First-principles data

| Crystal | Space group | Case | expt. | Method | Result |
|---|---|---|---|---|---|
| K3In3Bi2 | P-6m2 | - | - | DFT (r2SCAN) | volumetric mass density 4.811 g cm⁻³; avg. NN distance rNN 3.309 Å; cell length a 5.782 Å; c lattice constant 10.49 Å; d_avg (In site to first-shell neighbours) 3.547 Å |
| half-Heusler DyPtBi | - | - | - | DFT (PBEsol) | density of states N(E) averaged over approximately EF ± 0.2 eV 2.891 states/eV per atom; ⟨vF⟩ 0.511 10⁵ m/s; spin polarization ratio near the Fermi energy -93.45 %; highest spin magnetic moment among all atomic sites 4.702 μB |
| CuBiH4 | Cmmm | at 4 gigapascals | - | DFT (r2SCAN) | density of states at the Fermi level 0.191 states/eV per atom |
| NiO | P4_2/mmc | [100] axis strained uniaxially by -2% | unstrained NiO (Fm-3m): volume 9.11 Å³/atom (diffraction) | DFT (PBEsol) | atomic volume 9.5 Å^3/atom |